manganese telluride (MnTe) (I-4m2, no. 119) | PBEsol+SOC | max. atomic spin moment ms: 4.135 Bohr magnetons | maximum absolute local orbital moment: 0.037 Bohr magnetons; vs experiment: MnTe (NiAs type, P63/mmc): ordered moment 5 μB (for Mn)
Na4HgP2 (R-3m), +0.75% uniaxial strain along [0001] | DFT (LDA) | electron band mass: 0.20 m0
intermetallic V6Ru7 (R-3m, no. 166) | DFT (PBEsol) | V/N: 13.1 A^3/atom
Ge1 O8 Zr3 (I-42m, no. 121), strained +2.4% in shear between [001] and [110] | DFT (PBEsol) | calculated direct band gap: 4.189 eV
face-centered cubic Ta | DFT (r2SCAN) | mass density: 16.08 g cm⁻³ | average nearest-neighbor distance ⟨dNN⟩: 2.978 angstrom | lattice parameter a: 4.212 angstrom | average Ta-site bond length (12 nearest neighbors): 2.978 angstrom; vs experiment: Ta (cubic, Im-3m): density 16.6 g/cm³
barium tin telluride (Ba2SnTe3) (P-3m1, no. 164) | PET-OMat-S (machine-learned potential) | arithmetic mean of the Voigt and Reuss shear moduli: 17.19 GPa | polycrystalline Young's modulus (Hill): 43.57 GPa | stiffness matrix element C11: 51.33 GPa | stiffness matrix element C12: 15.89 GPa | stiffness matrix element C13: 24.67 GPa | stiffness matrix element C33: 48.38 GPa
CrB-type MnB, +3% (001) biaxial strain, out-of-plane dimension fixed | HISS | net spin moment: 1.45 μ_B/atom; vs experiment: unstrained MnB (Cmcm): saturation moment per atom 0.77 μB (10 K, vibrating-sample magnetometry)
strontium cadmium copper oxide (SrCdCu4O6) (Pmm2, no. 25) | SevenNet-0 (machine-learned potential) | V/N: 13.1 A^3/atom
Nb2 S2 Se4 Ti1 (P3m1, no. 156) | rMS-RPBEl | D(E) averaged from about 0.2 eV below to about 0.2 eV above EF: 0.730 states/eV per atom
lutetium scandium antimonide (LuScSb) (I4/mmm, no. 139) | SCAN+rVV10 | E_form: -0.81 eV per atom
NbRuFeIn (F-43m) | vdW-DF3-opt2 | bulk modulus: 214 GPa
intermetallic Ni6Ga2Zn (C2/m, no. 12) | DFT (r2SCAN) | D(E) averaged from about 0.2 eV below to about 0.2 eV above EF: 0.860 states/eV per atom
As1 Mo1 P1 (P2/c, no. 13) | PET-MAD-S 1.6 (machine-learned potential) | V/N: 16.0 A^3/atom
Nb3CrC3 (R3m), +0.75% biaxial strain in the (0001) plane | DFT (r2SCAN) | lattice strain perpendicular to the (0001) planes: -0.456 %
Sr2Pt3AuGa4 (P-4m2), -1% biaxial strain in the (001) plane | DFT (PBEsol) | D(E) averaged from about 0.2 eV below to about 0.2 eV above EF: 0.508 states/eV per atom | ΔE vs. the undeformed cell: 0.747 meV atom⁻¹ | direction-averaged in-plane stress σip (positive for tension): -0.533 GPa
H1 K1 P1 (P1, no. 1), uniaxial strain ∥ [100]: -3% | DFT (r2SCAN) (remark: doubtful: it relaxed to a cell whose proportions differ from the given one's by over 8%) | calculated direct band gap: 2.208 eV
MnIrCoPb (F-43m) | optB88-vdW | net spin moment: 1.26 μ_B/atom
Ag4CuBr5 (R3m) | hybrid DFT (HSE06) | V/N: 29.5 A^3/atom
Sb2 Te3 (R-3c, no. 167) | SevenNet-l3i5 (machine-learned potential) | V/N: 37.9 A^3/atom; vs experiment: Sb2 Te3 (R-3m): volume 31.97 Å³/atom (302 K, diffraction)
C12H4N2Se2 (P-1, no. 2) | rVV10 | electron band mass: 1.61 m0
intermetallic CaAgGa6 (P4/mmm, no. 123), under 5 GPa pressure | SevenNet-l3i5 (machine-learned potential) | V/N: 19.0 A^3/atom
hafnium platinum vanadium sulfide (HfPtVS6) (P-31m, no. 162) | rev-vdW-DF2 | E_form: -1.00 eV per atom
strontium rhodium phosphide (SrRh4P3) (P4/mmm, no. 123) | hybrid DFT (HSE06) | D(E) averaged from about 0.2 eV below to about 0.2 eV above EF: 0.235 states/eV per atom
intermetallic Ag2Sn3Pb (Pn-3m, no. 224) | DFT (r2SCAN) | mass density: 8.222 g cm⁻³ | average nearest-neighbor distance ⟨dNN⟩: 2.945 angstrom | lattice parameter a: 6.802 angstrom | average Ag-site bond length (8 nearest neighbors): 2.945 angstrom